crystal & space group & system & method & remark & theoretical energy gap [eV] & measured \\
\hline
C7H7NO3S & P-1 & - & GW (G0W0@r2SCAN) & - & 4.47 & - \\
Al2Cd2S4Se & P-3m1 & - & HSE06+D3(BJ) & - & 1.41 & - \\
Be3HgZn3Se7 & R3m & - & DFT (PBEsol) & - & 0.80 & - \\
Ir2Ni & P-3m1 & -1.5% biaxial strain in the (11-20) plane & HSE12s & - & 0.00 & - \\
Zr3W2 & I4/mmm & +1.6% uniaxial strain along [001], other dimensions held & OFR2 & - & 0.00 & - \\
Ga2SrAsPO7 & R3 & constrained to the CaGa2AsPO7 lattice & sX-LDA & - & 4.65 & - \\
SrNa4Te2F2 & P4/mmm & at a pressure of 1 GPa & DFT-LDA & - & 0.22 & - \\
Cu5Si & P-62m & - & HSE12s & - & 0.00 & - \\
NiRhLa2B2N2 & P-4m2 & - & TM & - & 0.00 & - \\
Co2WSi3 & P-4m2 & +1.6% biaxial strain in the (001) plane, other dimensions held & HSE06 hybrid DFT & - & 0.72 & - \\
SnSe (tin selenide) & P21/m & - & M06-SX & - & 1.20 & SnSe (B29, Pnma): band gap = 0.88 eV \\
ZnSnP14 & Pnma & -3% uniaxial strain along [010] & optB88-vdW & - & 1.19 & unstrained ZnSnP14 (Pnma): band gap = 1.6 eV \\
Sr4Li3AgTe4F4 & I-42m & -1% uniaxial strain along [110] & CAM-B3LYP & - & 6.13 & - \\
mitrofanovite Pt3Te4 & - & - & vdW-DF3-opt1 & - & 0.00 & band gap = 0 eV (trigonal layered mitrofanovite, metallic, no gap) \\
Al2InScN4 & Cmmm & at a pressure of 3 GPa & DD-r2SCANH & - & 3.67 & - \\
Zn2Mn & Pmn21 & - & r2SCAN meta-GGA & - & 0.00 & - \\
C12H16NiO2Se8 & P-1 & - & rev-vdW-DF2+U & doubtful: the gap is so narrow that the bands may be crossed or inverted & 0.13 & - \\
Ni2Pt5Co2Fe & P2/m & - & HSE06 hybrid DFT & - & 0.00 & - \\
Hf3Co2Ni2Si5 & Pmm2 & at 12 GPa & r2SCAN meta-GGA & - & 0.00 & - \\
SrRh4P3 & P4/mmm & +2.4% shear strain between [110] and [001] & r2SCAN meta-GGA & - & 0.00 & - \\
L12 Ni3Pt & - & biaxially strained by +2% in the (111) plane, cell otherwise fixed & DFT (PBEsol) & - & 0.00 & - \\
Sn2CdPb2S5 & R3m & - & HSE06 hybrid DFT & - & 0.60 & - \\
La2AsBi & P4/mmm & - & BLYP & - & 0.00 & - \\
BiBa5SbO2 & Cm & - & rMS-RPBEl & - & 1.18 & - \\
BiScBa2O6 & Fm-3m & - & DFT-LDA & - & 1.52 & - \\
Al2HfC2 & P3m1 & - & r2SCAN meta-GGA & - & 0.00 & - \\
MoTi3Ge2 & P-3m1 & - & HSE06 hybrid DFT & - & 0.00 & - \\
GeH3Cl (chlorogermane) & Cmc21 & biaxially strained by +2% in the (001) plane, cell otherwise fixed & HSE06+D3 & - & 6.17 & - \\
HfS3 (hafnium trisulfide) & P21/m & +3% uniaxial deformation along [100] & rev-vdW-DF2 & - & 1.07 & unstrained HfS3 (monoclinic P2_1/m, P21/m): band gap = 2.45 eV (single crystal, UV-VIS absorption) \\
MoWTa2Se8 & P-6m2 & -1.6% uniaxial deformation along [11-20] & HSE06+D3(BJ) & - & 0.00 & - \\
BAl3P4 & Amm2 & - & MVS & - & 1.43 & - \\
C16H22O8 & P-1 & at a pressure of 2 GPa & HSE06+D3(BJ) & doubtful: the cell isn't fully relaxed & 3.85 & - \\